* O2Ti-II (Pbcn), -3% biaxial strain in the (010) plane: mBJ calculated smallest valence-to-conduction band gap at the same k-point 3.415 eV; vs experiment: unstrained O2Ti (anatase, I41/amd): smallest direct gap 3.98 eV (experiment quoted from earlier work)
* MoO5Zr (Pm), +1% biaxial strain in the (010) plane: PBE0@PBE calculated smallest valence-to-conduction band gap at the same k-point 3.628 eV
* Pb3SeTe2 (P-3m1), on the lattice of Hg3SeTe2: AM05 (remark: doubtful: the gap is so narrow that the bands may be crossed or inverted) calculated smallest valence-to-conduction band gap at the same k-point 0.025 eV
* GeN2Zn (R3m): PBE0 calculated smallest valence-to-conduction band gap at the same k-point 1.193 eV; vs experiment: GeN2Zn (orthorhombic, Pna21): band gap 3.3 eV